Benchmark for Nb5N6 (P63/mcm)

Lattice constant a: calculated: DFT (PBE) 5.225 Å; DFT (LDA) 5.154 Å; DFT (PBEsol) 5.179 Å; DFT (r2SCAN) 5.209 Å | experiment: 5.193 Å (diffraction)
Lattice constant c: calculated: DFT (PBE) 10.4 Å; DFT (PBEsol) 10.31 Å; DFT (r2SCAN) 10.41 Å; DFT (LDA) 10.26 Å | experiment: 10.38 Å (diffraction)
Volume: calculated: DFT (PBE) 11.18 Å³/atom; DFT (r2SCAN) 11.12 Å³/atom; PET-OMat-S (machine-learned potential) 11.39 Å³/atom; DFT (PBEsol) 10.88 Å³/atom; MACE-MPA-0 (machine-learned potential) 11.31 Å³/atom; revTPSS 11.06 Å³/atom; PET-MAD-S 1.6 (machine-learned potential) 11.14 Å³/atom; PET-OMAD-S (machine-learned potential) 10.92 Å³/atom; DFT (LDA) 10.73 Å³/atom; SevenNet-l3i5 (machine-learned potential) 11.43 Å³/atom | experiment: 11.02 Å³/atom (diffraction)